Simulation summary

| formula | symmetry | case | functional | calculated electronic band gap [eV] | experiment |
|---|---|---|---|---|---|
| Ba2Ca2SbBiS | I4mm, No. 107 | - | HSEsol | 1.03 | - |
| Y2TaNbO8 | C2 | - | HSE | 5.35 | - |
| LaNiCuGa | R3m | (11-20) surface, 4.2 Å film | HSE | 0.00 | - |
| wolframite-type NbScO4 (110) surface | P2/c, No. 13 | thickness t = 3.7 Å | HSE12s | 5.22 | NbScO4 (P2/c): optical gap = 4.8 eV (from a fit with excitons, not a Tauc plot, at room temperature, by diffuse reflectance, on a powder) |
| NiPdSr2As4 | Pm, No. 6 | - | PBEsol+DMFT | 0.00 | - |
| Sc2HfIn3 | P4/mmm | - | r2SCAN+rVV10 | 0.00 | - |
| ZnCdMgTe3 | - | thin film exposing the (010) face, ca. 9 Å thick, in the ordered crystal's own setting | HISS | 3.16 | - |
| Ni2Co5 | - | thin film exposing the (001) face, around 11 Å thick, {210} surface in the parent cubic setting, substitutional Fe on the outermost Co sites | HSE | 0.00 | - |
| Tl3Eu (111) surface | Pm-3m, No. 221 | thickness t = 8.2 Å | r²SCAN | 0.00 | - |
| RbHS (11-20) surface | R3m, No. 160 | thickness t = 7.7 Å | r2SCAN+D3(BJ) | 3.51 | - |
| K4Cs2I5Br | Amm2, No. 38 | - | AM05 | 3.91 | - |
| VB3 (11-20) surface | R-3m, No. 166 | thickness t = 4.4 Å | HSEsol | 0.00 | - |
| ordered SrMg0.5Zn0.5 (11-20) surface | R3m, No. 160 | thickness t = 4.7 Å | HSE | 0.00 | - |
| Pd8Si2P (110) surface | C2/m, No. 12 | thickness t = 3.9 Å | HSE | 0.00 | - |
| ordered Cd0.75Mg0.125Zn0.125S | Pm, No. 6 | - | GW (G0W0 from HSE06) | 2.68 | - |
| Ni2Co2Ru (001) surface | C2/m, No. 12 | thickness t = 10.6 Å | HSE | 0.00 | - |